First-principles data

Crystal; Space group; Case; measured; Functional; Remark; Result
Sb2SeTe2; -; two-dimensional structure, -0.5% biaxial strain in its plane; -; PBE; -; ionization energy 4.96 eV
Ga2In4AsSb5; #156; -; -; vdW-DF-C09; -; formation energy -0.07 eV per atom
MoPBr; #187; -; -; LDA; without LO-TO splitting; highest zone-center phonon 354 cm⁻¹
Ru2CaSrO6; #44; +0.75% uniaxial strain along [100]; -; r2SCAN; -; "density of states within about 0.2 eV of the Fermi level 0.282 states/eV per atom; spin polarisation near the Fermi level -99.88 %; largest spin moment on one atom 1.437 μB; energy relative to the unstrained cell 0.349 meV/atom; uniaxial stress, positive in tension 1.517 GPa"
PbZrO3; Amm2; -; volume = 14.36 Å³/atom (diffraction); PET-OMat-S (machine-learned potential); -; volume 15.0 Å³ per atom
Al2Ga2InSb5; #44; -; -; PBEsol; -; "shear modulus (Hill average) 27.51 GPa; Young's modulus (Hill average) 69.86 GPa"
Ag6YSc; #166; -; -; PBEsol; -; formation energy -0.21 eV per atom
wurtzite AlN; P63mc; -2.25% uniaxial strain along [11-20], other dimensions held; AlN (F-43m): highest zone-centre phonon = 646 cm⁻¹ (film, infrared spectroscopic ellipsometry); PBE; without LO-TO splitting; highest zone-center phonon 723 cm⁻¹
ZnTe; F-43m; -; band gap = 2.26 eV (bulk); HSE06@PBE; -; computed band gap 2.19 eV
SnGeSSe; P21/m; -1.5% biaxial strain in the (001) plane, other dimensions held; -; r2SCAN; -; computed band gap 0.45 eV
B2CS; #160; -; -; PBEsol; -; "lattice constant a 2.891 Å; lattice constant c 14.80 Å; density 3.054 g/cm³; mean distance to the nearest neighbour 1.685 Å; shortest distance from C to its first shell of neighbours 1.574 Å; longest distance from C to its first shell of neighbours 1.698 Å"
SnSi3; Fmm2; -; -; PBEsol; -; volume 24.5 Å³ per atom
TaFeO4; #14; -; -; AM05; doubtful: it includes the strain energy of another functional's geometry; formation energy -2.23 eV per atom
ReWS4; -; two-dimensional structure; -; PBEsol; -; density of states within about 0.2 eV of the Fermi level 0.491 states/eV per atom
ordered WS1.75Te0.25; #156; -3% uniaxial strain along [11-20]; -; PET-OMAD-S+D3(BJ) (machine-learned potential); -; volume 17.0 Å³ per atom
ZrHfCN; #10; -0.5% uniaxial strain along [001]; -; PBEsol; -; "longest distance from N to its first shell of neighbours 2.302 Å; mean transverse strain 0.113 %"